| Formula | Symmetry | System | expt. | Functional | Remark | Result |
|---|---|---|---|---|---|---|
| L12 Fe₃Ga | No. 221 | +1.5% uniaxial strain along [111] | unstrained Fe3Ga (Pm-3m): a = 3.679 Å (diffraction) | PBEsol | - | unit-cell edge length a 3.609 angstrom; theoretical density 8.381 g/cm^3; average nearest-neighbour interatomic distance 2.537 angstrom; minimum distance from Ga to its nearest neighbors 2.537 angstrom; longest Ga–neighbour distance in the first coordination sphere 2.567 angstrom; mean ε_trans -0.297 % |
| tetragonal CrN₃Ti₂ | No. 139 | -2.25% biaxial strain in the (001) plane | - | MACE-MPA-0 (machine-learned potential) | - | volume per atom 8.9 A^3/atom |
| monoclinic Ag₂MnSb₂Se₆ | No. 12 | - | - | PBEsol+DMFT | - | largest long-lived d-shell local moment in the paramagnetic state 4.357 μ_B; largest instantaneous d-shell moment m_inst 4.418 μ_B |
| orthorhombic Ge₃La₄O₂SnY₄ | No. 38 | - | - | WC | - | mean density of states in a window of roughly ±0.4 eV centred on EF 0.777 states/eV per atom |
| NaHTe | P21/m | - | - | LDA | - | volume per atom 21.7 A^3/atom |
| trigonal GeIr₃Mn₂ | No. 164 | at 6 GPa | - | HSE06 | - | elastic constant C13 156.2 GPa; elastic constant C33 437.1 GPa; elastic constant C44 94.50 GPa; largest single-site spin moment (m_max) 4.103 μ_B; νH 0.319; aggregate compressional wave velocity VP 5.065 km/s |
| moncheite (platinum ditelluride) | - | +1% biaxial strain in the (0001) plane | unstrained PtTe2 (P-3m1): volume 24.43 Å³/atom (diffraction) | PBEsol | - | volume per atom 24.3 A^3/atom |
| Pb4Zn2S3Se3 | C2/m | - | - | HSE06 | - | theoretical energy gap 0.69 eV |
| W3TaS2Se4Te2 | P3m1 | P3m1 order with 4% unlike pairs | - | rev-vdW-DF2 | - | volume per atom 21.3 A^3/atom |
| rhombohedral AuF₆Li₃ | No. 146 | - | - | HSE06 | doubtful: a missing or small moment may come from starting with too little spin, or none | theoretical energy gap 0.00 eV |
| PbHg3S2Se2 | Fmm2 | - | - | M08-HX | - | theoretical energy gap 3.40 eV |
| monoclinic MoRe₄Ta₂ | No. 12 | - | - | PBEsol | - | formation energy per atom -0.08 eV atom⁻¹ |
| monoclinic Co₂CrSe₄ | No. 12 | - | - | optB88-vdW | - | mean density of states in a window of roughly ±0.2 eV centred on EF 0.505 states/eV per atom; electron spin polarization in an energy window around EF 16.08 %; largest single-site spin moment (m_max) 3.003 μ_B |
| hexagonal Al₃RuTa₂ | No. 194 | - | - | PBEsol+DMFT | - | largest long-lived d-shell local moment in the paramagnetic state 0.084 μ_B; largest instantaneous d-shell moment m_inst 1.454 μ_B; QP mass enhancement 1.054 |
| orthorhombic B₃InN₃P | No. 38 | - | - | PBEsol | doubtful | reflectance at 589 nm 33.69 %; n at 589 nm 2.664 |
| monoclinic C₁₀H₁₀Cl₄N₂Pt | No. 12 | - | - | HSE06+D3(BJ) | - | theoretical energy gap 1.99 eV |
| monoclinic AlAsB₃P₃ | No. 8 | - | - | HSEsol | - | theoretical minimum direct band gap 1.554 eV |
| orthorhombic Hf₄O₄S₃Te | No. 25 | - | - | rev-vdW-DF2 | doubtful: the cells may differ in a second way, such as a distortion that only some of them made, so their differences needn't come from the stated change | relative energy vs. the I4mm ordering with 57% heteroatomic pairs 10.37 meV atom⁻¹ |
| orthorhombic Fe₆TaTi₅ | No. 71 | - | - | r²SCAN | - | mean density of states in a window of roughly ±0.4 eV centred on EF 0.502 states/eV per atom; electron spin polarization in an energy window around EF 55.25 %; largest single-site spin moment (m_max) 0.698 μ_B |
| triclinic HgPb₃Se₄ | No. 1 | - | - | r²SCAN | - | volume per atom 29.2 A^3/atom |
| tetragonal Cr₂MnV₅ | No. 139 | on the lattice of TiV5Cr2 | - | r²SCAN | doubtful | magnetic moment per atom 0.08 μB per atom |
| orthorhombic BaFeN₃ | No. 26 | - | - | HSE06 | - | theoretical energy gap 0.00 eV |
| trigonal CaCu₂Sn₂Y | No. 164 | - | - | rev-vdW-DF2 | - | theoretical energy gap 0.00 eV |
| rhombohedral CoHf₄Ir₂ | No. 166 | - | - | PET-OMat-S (machine-learned potential) | - | volume per atom 18.9 A^3/atom |
| TiV4W | F-43m | - | - | r²SCAN | - | volume per atom 14.3 A^3/atom |
| trigonal O₆Pd₂Sr | No. 162 | - | - | PET-OMat-S (machine-learned potential) | - | frequency of the lowest Γ-point optical mode (negative values denote imaginary frequencies) 110.6 cm^-1 |
| Hf2TiPd4Bi4 | Pm | - | - | OFR2 | doubtful: it includes the strain energy of another functional's geometry | formation energy per atom -0.38 eV atom⁻¹ |
| monoclinic KRbSe₅ | No. 8 | - | - | r²SCAN | - | electron effective mass m* 0.57 m₀ |
| TaMo15 | Pm-3m | +1.5% biaxial strain in the (001) plane | - | HSE06 | - | mean density of states in a window of roughly ±0.4 eV centred on EF 0.450 states/eV per atom; average in-plane stress (tensile positive) 8.197 GPa |
| Y2CrMoCSi2 | Cm | - | - | HSE06 | - | theoretical energy gap 0.00 eV |
| orthorhombic Ga₆Ta₅ | No. 65 | - | - | PET-OMat-S (machine-learned potential) | - | volume per atom 16.6 A^3/atom |
| monoclinic CdMgPb₂S₆Sn₂ | No. 5 | - | - | r2SCAN0 | - | theoretical minimum direct band gap 1.862 eV |